Calculations on Se on the Sb site (Se_{Sb}) (next to 4 Ga) in ordered Ga0.5Al0.5As0.5Sb0.5 in P3m1 (substituted fraction x = 1/9) with hybrid DFT (HSE06) (remark: doubtful: it includes the strain energy of another functional's geometry) yield a ΔE_sub of 0.17 eV.
With DFT (r2SCAN), we obtain for Sb on the S site (Sb_{S}) (site 2 of 4) in RbVP2S7 in C2 (substituted fraction x = 1/28) a total magnetic moment per cell of 7 μ_B and a largest local spin magnetic moment μ_spin of 1.812 μ_B.
Calculations on Zn on the In site (Zn_{In}) in ordered InP0.25As0.5Sb0.25 in I-42m (substituted fraction x = 1/16) with hybrid DFT (HSE06) yield a theoretical largest Eg near the Fermi energy of 0.536 eV and a theoretical energy gap between occupied and unoccupied states of 0.000 eV.
With hybrid DFT (HSE06), we obtain for Gd2Pd6In in P-3m1 a net magnetization of 1.60 μB per atom.
Calculations on BaSrPt in F-43m with DFT (r2SCAN) yield a ΔHf of -0.67 eV per atom.
Calculations on Nb4MnFe3 in Im-3m with DFT (r2SCAN) yield a mean atomic volume of 14.5 Å^3/atom.
With EV93, we obtain for the Cs3BAs2(110) surface in C2/c (6.7-Å-thick slab) an EA of 1.56 eV.
Calculations on As substituting for Se (site 3 of 4) in W3MoS2Se4Te2 in P3m1 (1 in 12) with r2SCAN+D3(BJ) (remark: doubtful) yield a total magnetic moment per cell of 0.147 μ_B and a largest local spin magnetic moment μ_spin of 0.023 μ_B.
With DFT (PBEsol), we obtain for RhZn2Ga in P63/mmc a second-order elastic constant C33 of 179.9 GPa, a second-order elastic constant C44 of 35.35 GPa, a ν (Hill average) of 0.351, a longitudinal wave velocity of the polycrystalline aggregate of 4.765 km/s, a transverse wave speed cT in a polycrystalline solid of 2.285 km/s and a θD from the mean sound velocity of 310.7 K.
Calculations on the MgSc3Ru2(110) surface in P4/mmm (4.5-Å-thick slab) with hybrid DFT (HSE06) yield a vacuum work function of 3.75 eV.
Calculations on Cd9SnSe8 in Cm (dopant pair: middle) with PBE0-1/3 (remark: doubtful: it includes the strain energy of another functional's geometry) yield a pair interaction energy (negative = attractive) of -0.461 eV.
With DFT (r2SCAN), we obtain for a neutral missing Te atom (v_{Te}) (6-fold site) in BaCaZnTe3 in Cmcm (vs. pure elements, 36 atoms/cell) an E_form of 3.32 eV.
Calculations on LiBaBiI6 in P312 with DFT (r2SCAN) yield a second-order elastic constant C44 of 8.47 GPa, a highest Gamma-point phonon wavenumber of the calculated cell of 188.0 1/cm, a ν (Hill average) of 0.336, a longitudinal wave velocity of the polycrystalline aggregate of 2.353 km/s, a transverse wave speed cT in a polycrystalline solid of 1.171 km/s and a θD from the mean sound velocity of 110.5 K.
Calculations on Mg6Ir2Ag in P-3m1 with DFT (r2SCAN) yield an a-axis lattice constant of 4.558 Å and a lattice parameter c of 8.488 Å.
With r2SCAN+SOC, we obtain for the SrCuBi(11-20) surface in R3m (6.9-Å-thick slab) a theoretical E_gap of 0.22 eV.
With r2SCAN+rVV10, we obtain for Hf3ZrS2Se6 in P3m1 a theoretical largest Eg near the Fermi energy of 0.612 eV and a theoretical energy gap between occupied and unoccupied states of 0.612 eV.
Calculations on a two-dimensional crystal of CuNb2Se6 in C2/m (N = 2 layers) with optB88-vdW yield a theoretical E_gap of 0.00 eV.
Calculations on a neutral Mn antisite on the Ti site (Mn_{Ti}) in TiMoMn4 in F-43m (vs. pure elements, 24 atoms/cell) with SOGGA yield an E_form of 0.84 eV.
With DFT (r2SCAN), we obtain for Li on the Ge site (Li_{Ge}) in germanium(IV) sulfide (GeS2) in I-42d (substituted fraction x = 1/10) an a-axis lattice constant of 5.513 Å, a lattice parameter c of 9.379 Å, an avg. dopant–NN distance (4 neighbors) of 2.420 Å and a relative change in volume per atom of -1.520 %.
Calculations on the Ti8Zn(001) surface in I4/mmm (7.8-Å-thick slab) with DFT (PBEsol) yield an electronic density of states near the Fermi level (within about 0.2 eV) of 1.359 states/eV per atom.
Calculations on LaCrCl2F4 in I4/mmm with DFT (r2SCAN) (remark: doubtful) yield an orientationally averaged effective hole mass (harmonic average) of 3.267 mₑ.
Calculations on a two-dimensional crystal of TiBi in P4/nmm (N = 2 layers) with r2SCAN+D3(BJ) yield a vacuum work function of 4.34 eV.
Calculations on a neutral Cd vacancy (site 1 of 3) in Rb2Cd5As4 in Cmcm (44-atom cell, from the pure elements) with r2SCAN+D4 (remark: doubtful: it includes the strain energy of another functional's geometry) yield an E_form of 1.81 eV.
Calculations on a neutral Hf antisite on the Ti site (Hf_{Ti}) (site 1 of 4) in HfZrTi4N6 in P3m1 (48-atom simulation cell) with hybrid DFT (HSE06) yield an electronic density of states near the Fermi level (within about 0.4 eV) of 0.317 states/eV per atom.
Calculations on ordered Ti5Ta0.5Nb0.5Sb2 in I-42m with PET-MAD-S 1.6 (machine-learned potential) yield a bulk modulus of 121 GPa.
With r2SCAN+D3(BJ), we obtain for B on the C site (B_{C}) (next to 2 Hf and 4 Zr) in HfZr6C2N5 in Imm2 (substituted fraction x = 1/4) an electronic density of states near the Fermi level (within about 0.4 eV) of 0.260 states/eV per atom.
Calculations on the La2Cu3Si(10-10) surface in P63/mmc (4.8-Å-thick slab) with r2SCAN+rVV10 yield an electronic density of states near the Fermi level (within about 0.2 eV) of 0.802 states/eV per atom.
With r2SCAN+rVV10, we obtain for Cl on the O site (Cl_{O}) (3-fold site) in strontium pyrotantalate (Sr2Ta2O7) in C2/m (substituted fraction x = 1/21) a theoretical largest Eg near the Fermi energy of 2.954 eV and a theoretical energy gap between occupied and unoccupied states of 1.466 eV. Experimentally, undoped Sr2Ta2O7 (Cmcm) has a band gap of 4.6 eV.
With HISS, we obtain for the IrAsTe(001) surface in P213 (15.4-Å-thick slab) an EA of 4.36 eV.
Calculations on the ordered Si0.5Ge0.5(0001) surface in P-6m2 (12.9 Å layer with hydrogen surface passivation) with HSE06@PBE yield a theoretical minimum direct band gap of 1.397 eV.
With DFT (r2SCAN), we obtain for Pb on the Ti site (Pb_{Ti}) in Ni3Sn-type Ti3In (substituted fraction x = 1/18) (remark: doubtful: the average over energy may be far from the value at the Fermi level itself, and can even change the other way) an electronic density of states near the Fermi level (within about 0.4 eV) of 1.109 states/eV per atom.
Calculations on Si on the S site (Si_{S}) (site 3 of 4) in 6R-tantalum(IV) sulfide in R3m (substituted fraction x = 1/16) with r2SCAN+D3(BJ) yield an electronic density of states near the Fermi level (within about 0.4 eV) of 0.517 states/eV per atom.